Calculated properties

According to hybrid DFT (HSE06), Al1 In2 P3 (C222_1, #20) has a calculated largest gap near EF of 2.217 eV and a calculated energy separation between the highest filled and lowest empty states of 2.217 eV.

At the hybrid DFT (HSE06) level, the W_V defect (site 1 of 2) in Ca1 Sb4 V3 (Fmmm, #69) (1 in 12) shows a N(E) within ~0.4 eV of EF of 0.556 states/eV per atom.

According to HSEsol, the (110) facet of thorium monoselenide (ThSe) (Pm-3m, #221) (20.4 Å film) has a calculated band gap of 0.00 eV. Experimentally, bulk ThSe (Fm-3m) has a band gap of 0 eV (a metal, no gap).

At the r2SCAN+SOC level, Mg1 Sc4 Y1 (P4/mmm, #123) shows a N(E) within ~0.4 eV of EF of 1.512 states/eV per atom.

At the DFT-PBEsol level, Nb3 Re1 Se8 (Cm, #8) shows a total magnetic moment per atom of 0.00 μB/atom.

According to PET-MAD-S 1.6 (machine-learned potential), Hf2 N2 Ti1 (C2/m, #12) has an average volume per atom of 13.0 Å³ per atom.

At the r2SCAN+rVV10 level, the Au_Nb× defect in Au1 Co4 Nb1 (F-43m, #216) (24-atom cell) shows a N(E) within ~0.4 eV of EF of 0.872 states/eV per atom, a spin polarisation in the vicinity of the Fermi level of -53.32 %, a total magnetization of the cell of 26.25 μB and a largest on-site spin moment of 1.889 μB.

According to DFT-PBEsol, N substituting for S (site 3 of 3) in Sc8Se3S4 (C2/m) (1 in 8) has a N(E) within ~0.4 eV of EF of 0.482 states/eV per atom.

At the hybrid DFT (HSE06) level, the Al_Ta defect in wolframite-type gallium tantalate (P2/c, #13) (1 in 4) shows a calculated largest gap near EF of 2.977 eV, a calculated energy separation between the highest filled and lowest empty states of 1.952 eV, a total magnetization of the cell of 2 μB and a largest on-site spin moment of 0.703 μB. Measurements on undoped GaTaO4 (P2/c) find a band gap of 4.61 eV (powder, diffuse reflectance).

According to SevenNet-0 (machine-learned potential), the Vac_Pd× defect (site 5 of 5) in Mg1 Pd14 V1 (P4/mmm, #123) (32-atom cell, from the pure elements) has a defect formation enthalpy ΔHf of 1.14 eV.

According to DFT-PBEsol, As1 Ba4 N2 Sb1 Zn2 (Pm, #6) has an average volume per atom of 26.5 Å³ per atom.

At the optB88-vdW level, the Zn_Bi defect (site 3 of 4) in Bi4 O11 Ta2 (P-1, #2) (1 in 8) shows a total magnetization of the cell of 1 μB and a largest on-site spin moment of 0.150 μB.